DFT results

Task: estimate the DFT-PBE result for gold iron vanadium oxide (AuFeV2O7) [C2, No. 5] ((001) in-plane biaxial strain of +0.5%).
Answer: net spin moment 0.5 Bohr magnetons per atom

Task: estimate the LAK result for cubic perovskite PbSnO3 [Pm-3m].
Answer: average volume per atom 14 Å3/atom
In experiments on PbSnO3 (Fd-3m), the volume is 15.39 Å³/atom (diffraction).

Q: What does DFT-PBEsol give for beta-tridymite silicon dioxide (-1% axial strain in the [1-100] direction)?
A: The average volume per atom is 17 Å3/atom.
Experimentally, unstrained SiO2 (P63/mmc) has a volume of 15.23 Å³/atom (diffraction).

Task: estimate the HSE06@PBE result for anatase-type zirconium oxide.
Answer: calculated band gap 5.9 eV
Experiment gives ZrO2 (phase not stated) a band gap of 5.8 eV.

Q: What does SevenNet-0 (machine-learned potential) give for VCo2NiSi2 [Pmc21] (remark: without LO-TO splitting)?
A: The ω_max(Γ) is 441 cm⁻¹.

Task: estimate the DFT-r2SCAN result for WMo3Se8 [P-6m2] (+1.5% biaxial strain in the (0001) plane).
Answer: calculated band gap 0.9 eV

Q: What does HSE06@PBE give for ordered ZnTe0.5Se0.5 [P-4m2, No. 115] ((100) in-plane biaxial strain of -0.5%)?
A: The calculated band gap is 1.7 eV.
Experimentally, unstrained ZnTe0.5Se0.5 (alloy, F-43m) has a band gap of 2.12 eV.

Task: estimate the DFT-PBE result for an ultrathin sheet of YCl3 (yttrium(III) chloride) (both in-plane lattice constants changed by +0.75%) (remark: doubtful).
Answer: harmonic average of the effective mass of holes over crystal directions 1.615 mₑ

Task: estimate the revPBE result for ordered GaTe0.25Se0.5S0.25 [Cm, No. 8].
Answer: formation enthalpy -0.5 eV/atom

Q: What does PET-OMat-S (machine-learned potential) give for zirconium niobium carbide (Zr2Nb4C3) [P-3m1, No. 164]?
A: The elastic constant C44 is 38.86 GPa, the ν (Hill average) is 0.342, the v_L (polycrystal) is 6.062 km s⁻¹, the transverse sound velocity v_t of the polycrystalline aggregate is 2.970 km s⁻¹ and the θ_D from the mean sound velocity is 401.2 K.

Q: What does DFT-r2SCAN give for indium gallium aluminum phosphide (In3Ga2AlP6) [Cm, No. 8] (+2% axial strain in the [100] direction)?
A: The average volume per atom is 23 Å3/atom.

Q: What does DFT-PBE give for LiRuZn2 [Fm-3m]?
A: The frequency of the lowest Γ-point optical mode (negative values denote imaginary frequencies) is 170.1 cm⁻¹.

Task: estimate the DFT (LDA) result for ordered Sn0.5Si0.25Ge0.25O2 [Cmmm, No. 65].
Answer: conduction-band effective mass 0.22 mₑ

Task: estimate the GFN1-xTB (tight binding) result for 1T-titanium(IV) sulfide ((0001) in-plane biaxial strain of +1%) (remark: doubtful: it relaxed to a cell whose proportions differ from the given one's by over 8%).
Answer: E(ε) − E(0) 1.399 meV/atom and average in-plane stress (tensile positive) 1.263 GPa

Task: estimate the DFT-PBEsol result for cubic barium plumbate.
Answer: crystal density 8.289 g/cm³, avg. NN distance r_NN 2.320 angstrom, a 4.284 angstrom and average distance from the Pb site to its 6 nearest neighbors 2.142 angstrom
When it is measured, the density is 8.3 g/cm³ (perovskite) and a = 4.273 Å (cubic perovskite).

Task: estimate the DFT-PBEsol result for yttrium gallium aluminum nitride (Y3GaAl2N6) [P3m1, No. 156] (fixed In3GaAl2N6 cell).
Answer: avg. NN distance r_NN 1.962 angstrom and average distance from the Y site to its 4 nearest neighbors 2.142 angstrom

Q: What does SevenNet-l3i5 (machine-learned potential) give for Cd5 S1 Se5 Zn1 [Pm, No. 6] (+3.6% axial strain in the [010] direction)?
A: The average volume per atom is 28 Å3/atom.

Q: What does DFT-PBE give for LaF3 [Pnma] (+0.5% uniaxial strain along [100]) (remark: without LO-TO splitting)?
A: The ω_max(Γ) is 431 cm⁻¹.

Task: estimate the PET-OMAD-S (machine-learned potential) result for ordered Sn0.125Si0.875C [Pm, No. 6].
Answer: average volume per atom 11 Å3/atom

Task: estimate the DFT-PBE result for CsPb2Cl5 [I4/mcm] (at 3 GPa).
Answer: calculated E_g (direct) 3.916 eV

Task: estimate the DFT-PBEsol result for the Mn-Co-Pd-Pt compound MnCoPd3Pt3 [Pmm2, No. 25] (fixed MnCoPd3Fe3 cell).
Answer: net spin moment 0.9 Bohr magnetons per atom

Task: estimate the DFT-PBEsol result for LaScO3 (lanthanum scandium oxide) [P21/m, No. 11].
Answer: conduction-band effective mass 0.74 mₑ

Q: What does DFT-PBE give for the La-Co-Ni-Bi compound La2CoNiBi [Pbam, No. 55]?
A: The average volume per atom is 24 Å3/atom.

Q: What does PET-OMat-S (machine-learned potential) give for shcherbinaite (vanadia) ((100) in-plane biaxial strain of -0.5%) (remark: doubtful: it relaxed to a cell whose proportions differ from the given one's by over 8%)?
A: The average volume per atom is 14 Å3/atom.
Experiment gives unstrained V2O5 (Pmmn) a volume of 12.80 Å³/atom (292 K, diffraction).